Simulation summary

## WHf2MoS5Se3 (Pm)
r²SCAN+D3(BJ) results
electronic DOS in a window of about ±0.4 eV centered on the Fermi energy: 0.465 states/eV per atom

## L12 Pt<sub>3</sub>Zn (Pm-3m)
DFT-PBE results
electronic DOS in a window of about ±0.2 eV centered on the Fermi energy: 0.974 states/eV per atom

## ZnSnO3 (R32), -3.6% biaxial strain in the (0001) plane
DFT-PBE results
lattice parameter a: 5.154 angstrom
unit-cell edge length c: 14.88 angstrom
calculated density: 6.758 g/cm^3
average nearest-neighbor distance: 2.025 angstrom
shortest Zn–neighbor distance in the first coordination shell: 2.010 angstrom
first-shell Zn bond distance (max.): 2.010 angstrom

## Co<sub>8</sub>CrFeNb<sub>2</sub> (P6<sub>3</sub>mc)
DFT-PBE results
maximum local spin moment: 2.690 μB

## Ba<sub>2</sub>O<sub>6</sub>TaTi (P4/mmm)
SevenNet-l3i5 (machine-learned potential) results
remark: without LO-TO splitting
top zone-centre optical mode: 552 cm-1

## Ni2SnBi (P-6m2)
DFT-PBE results
calculated E<sub>g</sub>: 0.0 eV

## B<sub>3</sub>N<sub>2</sub>P (Amm2)
PBE+D3(BJ)+SOC results
remark: doubtful
direction-averaged hole mass m<sub>h</sub> (harmonic mean): 0.491 m₀

## ordered WGe<sub>0.5</sub>Si<sub>1.5</sub> (Imma), at 6 gigapascals
DFT-PBEsol results
electronic DOS in a window of about ±0.4 eV centered on the Fermi energy: 0.161 states/eV per atom

## Ge<sub>2</sub>Si<sub>2</sub>TiZr (F222)
DFT-PBEsol results
electronic DOS in a window of about ±0.2 eV centered on the Fermi energy: 0.351 states/eV per atom

## ordered Hf<sub>0.75</sub>Ti<sub>0.25</sub>N (Pm-3m)
DFT-PBEsol results
electronic DOS in a window of about ±0.2 eV centered on the Fermi energy: 0.367 states/eV per atom

## 4H-carborundum (P6<sub>3</sub>mc)
DFT-PBE results
electron band mass: 0.35 m₀
lab value: electron mass = 0.4 m_e (4H, per valley with 3 valleys, used for Richardson constant on (0001))

## thallium hexachlorostannate (Fm-3m), lattice parameters set to K<sub>2</sub>SnCl<sub>6</sub> values
GLLB-SC results
calculated E<sub>g</sub>: 4.4 eV

## ordered Sc<sub>0.5</sub>In<sub>0.5</sub>N (R-3m)
GW (G₀W₀@PBE) results
calculated smallest valence-to-conduction band gap at the same k-point: 3.020 eV

## Ba<sub>5</sub>Cr<sub>2</sub>O<sub>15</sub>V<sub>3</sub> (Cm)
PBE+U results
lattice parameter a: 9.977 angstrom
b: 5.757 angstrom
unit-cell edge length c: 11.79 angstrom
interaxial angle β in the conventional cell: 90.60 °

## NaTiSi2O6 (C2/c), +0.75% uniaxial strain along [100]
MACE-MPA-0 (machine-learned potential) results
mean atomic volume: 11 Å^3/atom
lab value: unstrained NaTiSi2O6 (C2/c): volume = 10.93 Å³/atom (210 K, diffraction)

## cubic strontium titanium oxide (Pm-3m), +2% biaxial strain parallel to (001), zero out-of-plane strain
DFT (r2SCAN) results
strain energy: 12.26 meV/atom
average in-plane stress (tensile positive): 8.204 GPa

## Ba<sub>2</sub>NbO<sub>6</sub>Ti (P4/mmm), under biaxial strain of +1% in the (110) plane
PET-OMAD-S (machine-learned potential) results
mean atomic volume: 13 Å^3/atom

## Cd<sub>2</sub>ClP (R3m)
vdW-DF-cx results
mean atomic volume: 28 Å^3/atom

## ordered AlSe<sub>0.5</sub>S<sub>0.5</sub> (P-6m2), under biaxial strain of +1.5% in the (0001) plane
PBE+D3(BJ) results
mean atomic volume: 23 Å^3/atom

## GaSbSeTe<sub>2</sub> (Imm2), +0.5% [001] uniaxial strain
DFT-PBEsol results
remark: doubtful
electronic DOS in a window of about ±0.2 eV centered on the Fermi energy: 0.347 states/eV per atom

## Li<sub>2</sub>NbO<sub>6</sub>V (Fm-3m)
revTPSS results
heat of formation: -2.1 eV/atom

## LaYAl2O6 (R32)
GW (G₀W₀@PBE) results
calculated smallest valence-to-conduction band gap at the same k-point: 6.941 eV

## 2H-copper scandium oxide
DFT-PBEsol results
calculated density: 4.658 g/cm^3
average nearest-neighbor distance: 1.888 angstrom
lattice parameter a: 3.199 angstrom
unit-cell edge length c: 11.30 angstrom
average Sc-site bond length (6 nearest neighbors): 2.105 angstrom
lab value: a = 3.217, c = 11.405 Å (200 K, diffraction)

## ZrTi3Re8 (P3m1), +2.25% shear strain between [11-20] and [1-100]
DFT (r2SCAN) results
calculated E<sub>g</sub>: 0.0 eV

## ordered In<sub>0.5</sub>Ga<sub>0.5</sub>N (R3m), under biaxial strain of +1.5% in the (0001) plane
DFT-PBEsol results
mean atomic volume: 14 Å^3/atom

## AlAsB<sub>2</sub>Sb<sub>2</sub> (P3m1)
DFT (r2SCAN) results
remark: without LO-TO splitting
top zone-centre optical mode: 608 cm-1

## Cu3Au-type Pt<sub>3</sub>V
PET-OMat-S (machine-learned potential) results
mean atomic volume: 15 Å^3/atom
lab value: volume = 14.59 Å³/atom (diffraction)

## Ge3SiO8 (Immm)
WC results
calculated E<sub>g</sub>: 1.8 eV

## molybdenum mononitride (P6<sub>3</sub>/mmc), under biaxial strain of -3% in the (0001) plane
DFT-PBE results
perpendicular strain ε<sub>⊥</sub> along the (0001) normal: 1.740 %

## Au<sub>4</sub>ClN (I-4m2)
PET-OMAD-S (machine-learned potential) results
heat of formation: 0.6 eV/atom

## ordered W<sub>0.375</sub>Mo<sub>0.625</sub>N (Pmm2), 56% unlike-species pairs, Pmm2 ordering
PET-OMat-S (machine-learned potential) results
mean atomic volume: 10 Å^3/atom

## C<sub>2</sub>Mn<sub>5</sub> (C2/c), +3% biaxial strain parallel to (001), zero out-of-plane strain
DFT-PBEsol results
average nearest-neighbor distance: 1.983 angstrom
shortest C–neighbor distance in the first coordination shell: 1.974 angstrom
first-shell C bond distance (max.): 2.249 angstrom